DFT results

formula; space group; case; method; remark; result; measured
Ru2Cl3Br3; Amm2; neutral Br vacancy (site 2 of 2), 32-atom cell; DFT-LDA; doubtful: the average over energy may be far from the value at the Fermi level itself, and can even change the other way; D(E) averaged from about 0.4 eV below to about 0.4 eV above E_F 0.704 states/eV per atom; -
wurtzite Si0.5Ge0.5; P63mc, no. 186; C at the Ge position, 1 in every 24 substituted; GGA-PBE; doubtful: it includes the strain energy of another functional's geometry; energy of substitution 1.3 eV; -
alpha-PtO2; P63mc, no. 186; isolated sheet, thickness of 4 layers; PBE+D3(BJ); -; energy of cleavage 0.5 J m-2; -
4H-GeC; P63mc, no. 186; neutral C-site vacancy (site 1 of 2), -2% biaxial strain in the (0001) plane, 32-atom supercell; HSE06+D3(BJ); doubtful; "net spin magnetisation per cell 0.500 Bohr magnetons; largest atomic spin magnetic moment 0.138 Bohr magnetons"; -
ordered Al0.25Ga0.75P; P-43m, no. 215; -; GGA-PBE; -; "density 3.584 g/cc; mean nearest-neighbor separation 2.381 Å; cell length a 5.505 Å; average distance from Al to its 4 nearest neighbors 2.378 Å; average distance from Ga to its 4 nearest neighbors 2.385 Å"; -
WTaO4; P-421m, no. 113; F at the O position (next to 2 Ta and 1 W), 1 in every 16 substituted; r2SCAN meta-GGA; -; D(E) averaged from about 0.4 eV below to about 0.4 eV above E_F 0.324 states/eV per atom; -
β-Ge3N4(0001); P63/m, no. 176; 4.7 Å thick film; GGA-PBE; -; "mean nearest-neighbor separation 1.816 Å; slab thickness between the outermost nuclei 3.859 Å; minimum nearest-neighbour distance 1.762 Å"; -
Si8O15N; C2, no. 5; -; r2SCAN meta-GGA; -; largest atomic spin magnetic moment 0.549 Bohr magnetons; -
WMoTe4; P-6m2; Sc substituting for Mo, 1 in 4; HSE06 hybrid DFT; doubtful: the step to a band edge, which was taken from another method's bands, may not hold here; calculated highest occupied to lowest unoccupied eigenvalue gap 0.000 eV; -
Li4NH; I41/a; -; SevenNet-0 (machine-learned potential); -; V/N 10 A^3/atom; volume = 9.79 Å³/atom (293 K, diffraction)
rutile VO2; P42/mnm; (100) surface, 9.1 Å film; MACE-MPA-0 (machine-learned potential); -; specific surface energy 0.8 J m-2; -
C40 TaSi2(0001); P6222, no. 180; 11.0 Å thick film; GGA-PBEsol; -; D(E) averaged from about 0.2 eV below to about 0.2 eV above E_F 0.737 states/eV per atom; -